DFT results

formula & symmetry & case & method & remark & result & observed \\
\hline
Al2As4B3Sb & #160 & - & DFT-HSE06 & - & elastic constant C13 42.32 GPa; elastic constant C33 241.8 GPa; elastic constant C44 55.87 GPa; Poisson's ratio (Hill average) 0.217; Vickers hardness (empirical estimate) 10.34 GPa; longitudinal speed of sound in a polycrystal 6.374 km/s & - \\
TeO3 & R-3c & +1.6% biaxial strain in the (10-10) plane & DFT-r2SCAN & - & volume 11.8 Å³/atom & unstrained TeO3 (R-3c): volume 11.35 Å³/atom (diffraction) \\
VWRhPt & Pmmm & +4.5% shear strain between [100] and [001] & GAM & - & density of states within about 0.2 eV of the Fermi level 0.602 states/eV per atom; mean Fermi velocity 5.126 10⁵ m/s; energy relative to the unstrained cell 19.04 meV/atom; shear stress 9.364 GPa & - \\
Ti-Ni-Al compound Ti2NiAl8 & #123 & - & DFT-HSE06 & - & elastic constant C33 189.3 GPa; elastic constant C44 67.30 GPa; Poisson's ratio (Hill average) 0.258; longitudinal speed of sound in a polycrystal 7.543 km/s; transverse speed of sound in a polycrystal 4.307 km/s; elastic Debye temperature 574.0 K & - \\
hafnium gallium arsenide Hf2GaAs3 & #115 & - & DFT (LDA) & - & calculated band gap 0.00 eV & - \\
Hg3SSe2 & #156 & P = 8 GPa & DFT (LDA) & - & volume 24.2 Å³/atom & - \\
barium strontium cadmium arsenide BaSrCdAs2 & #36 & (001) in-plane biaxial strain of -2% & DFT-r2SCAN & - & volume 30.0 Å³/atom & - \\
Hf-Au-Zn compound HfAu2Zn & #123 & - & DFT-HSE06 & doubtful: it includes the strain energy of another functional's geometry & formation energy -0.37 eV/atom & - \\